Simulation summary

formula & space group & case & functional & remark & result & measured \\
\hline
In5GaSe6 & - & neutral In vacancy (site 4 of 5) in a sheet, 36-atom cell & GGA-PBEsol & doubtful: the moment doesn't fit the electron count, so bands are partly filled on this k-mesh & total magnetic moment per cell 0.714 μB; max. atomic spin moment m_s 0.130 μB & - \\
Sb2SSeTe & - & neutral S vacancy in a sheet, 35-atom cell, from the pure elements & PET-OMat-S (machine-learned potential) & - & energy of formation 1.0 eV & - \\
Cs2O (cesium oxide) & R-3m, No. 166 & (11-20) surface, d_slab = 4.3 Å & HSE06@PBE & - & computed band-gap energy 2.0 eV & bulk Cs2O (R-3m): band gap = 2.0 eV (approximate) \\
PbTiCl3I3 & P3 & sheet, 2 layers & PBE+D3(BJ) & doubtful & EA 5.2 eV & - \\
intermetallic IrPd2 & Cmmm, No. 65 & - & PET-OMat-S (machine-learned potential) & - & isotropic shear modulus μ (Hill approximation) 82.38 GPa; isotropic Young's modulus in the Voigt–Reuss–Hill (VRH) scheme 217.9 GPa & - \\
Ti2CN & R-3m, No. 166 & - & MS2 & - & DOS within ~0.4 eV of E_F 0.299 states/eV per atom & - \\
intermetallic RuIr & C2/m, No. 12 & (1 0 0) surface, d_slab = 4.4 Å & PET-MAD-S 1.6 (machine-learned potential) & - & specific surface energy 2.4 J/m2 & - \\
Ti2Sn2S4TeSe3 & - & sheet & GGA-PBE & - & avg. NN distance r_NN 2.534 Å; thickness between the outermost atoms 3.277 Å; a-axis lattice constant 7.224 Å; lattice constant b 13.17 Å; average bond length from Se to its 3 closest atoms 2.690 Å; average bond length from Te to its 3 closest atoms 2.906 Å & - \\
ZrO2 & Pca21 & (100) surface, 7.9 Å film & GGA-PBEsol & doubtful: the cells may differ in a second way, such as a distortion that only some of them made, so their differences needn't come from the stated change & ionisation energy 7.3 eV & - \\
ZnCd3Se2S2 & Pmm2, No. 25 & - & GGA-PBE & - & volume 26 Å³/atom & - \\
Ta2Nb3WC6 (tantalum niobium tungsten carbide) & C2/m, No. 12 & (1 0 0) surface, d_slab = 9.4 Å & GGA-PBEsol & - & specific surface energy 3.3 J/m2 & - \\
Li4AgCuSb2 (lithium silver copper antimonide) & R3m, No. 160 & - & vdW-DF-C09 & doubtful & electron band mass 0.06 m_e & - \\
Al2NP & P3m1, No. 156 & - & PET-OMat-S (machine-learned potential) & without LO-TO splitting & maximum zone-center phonon frequency (no LO-TO splitting) 626 cm⁻¹ & - \\
InAlGa2O6 (indium aluminum gallium oxide) & R3, No. 146 & - & PBE+D3 & doubtful: it includes the strain energy of another functional's geometry & formation energy -2.1 eV atom⁻¹ & - \\
SiGe3N4O2 & P1, No. 1 & neutral V_Ge center (site 3 of 3), relative to the pure elements, supercell of 30 atoms & GGA-PBEsol & doubtful & energy of formation 10.6 eV & - \\
Ge2STe & Cm, No. 8 & - & HSE06@PBE & - & computed band-gap energy 0.8 eV & - \\
Ba2ZrTiO6 (barium zirconium titanium oxide) & Fm-3m, No. 225 & - & HSE & - & computed band-gap energy 3.9 eV & Ba2ZrTiO6 (alloy, Pm-3m): band gap = 3.3 eV (diffuse reflectance) \\
HfSn3O8 (hafnium tin oxide) & I-42m, No. 121 & - & HSEsol & - & computed band-gap energy 2.9 eV & - \\
Zn3Hg2S4Se & R3m, No. 160 & - & GGA-PBEsol & - & isotropic shear modulus μ (Hill approximation) 23.41 GPa; isotropic Young's modulus in the Voigt–Reuss–Hill (VRH) scheme 62.84 GPa; stiffness matrix element C11 94.58 GPa; stiffness matrix element C12 50.59 GPa; stiffness matrix element C13 46.29 GPa & - \\
Mn2TeSe & R-3m & neutral Se-on-Mn antisite, 28-atom cell, from the pure elements & GGA-PBEsol & doubtful & energy of formation 0.4 eV & - \\
Ga3PAsSb & P3m1, No. 156 & (11-20) surface, d_slab = 6.1 Å & GGA-PBE & - & computed band-gap energy 0.2 eV & - \\
2H-PbI2 & P-3m1, No. 164 & 2D slab, 2-layer-thick film & HSE06@PBE & - & computed band-gap energy 3.1 eV & bulk PbI2 (hexagonal, P-3m1): band gap = 2.32 eV (298 K) \\
intermetallic Rh2CoNi2Al5 & C2/m, No. 12 & - & PET-OMat-S (machine-learned potential) & - & isotropic shear modulus μ (Hill approximation) 53.78 GPa; isotropic Young's modulus in the Voigt–Reuss–Hill (VRH) scheme 145.9 GPa; VRH Poisson's ratio 0.357; polycrystalline longitudinal sound velocity 5.967 km/s; polycrystalline shear wave velocity 2.815 km/s; θ_D from elastic constants 404.8 K & - \\
M-TaYO4 & - & - & GGA-PBEsol & - & computed band-gap energy 3.9 eV & band gap = 5.0 eV (transmittance) \\
Al3P2As & Imm2, No. 44 & - & HSE06@PBE & - & computed band-gap energy 2.1 eV & - \\
intermetallic BaMg2Tl & Fm-3m, No. 225 & (1 1 0) surface, d_slab = 8.1 Å & r²SCAN & - & work function Φ 3.1 eV & - \\
W4MoS10 & Cm & sheet, 2 layers & PBE+D3(BJ) & - & computed E_g (direct) 1.597 eV & - \\
Pb2SSe & P4/nmm, No. 129 & Sb_S center, 1 out of 8 & revTPSS & - & computed occupied-unoccupied gap 0.000 eV & - \\
Hg6SSe2Te3 & P3m1, No. 156 & neutral V_Hg center (site 6 of 6), relative to the pure elements, supercell of 36 atoms & WC & doubtful: it includes the strain energy of another functional's geometry & energy of formation 2.0 eV & - \\
Ge3Si3SeN7 & R3, No. 146 & two solute atoms near each other & GGA-PBEsol & - & a-axis lattice constant 9.842 Å; unit-cell edge length c 11.81 Å; shortest Se···Se pair distance d_min 3.038 Å & - \\
Ruddlesden–Popper NiK2F4 & - & Mg_Ni center, 1 out of 4 & GGA-PBE & - & substitutional energy -5.2 eV & - \\
NbSiC2 & R3m & (11-20) surface, 8.0 Å film & r²SCAN & - & work function Φ 4.0 eV & - \\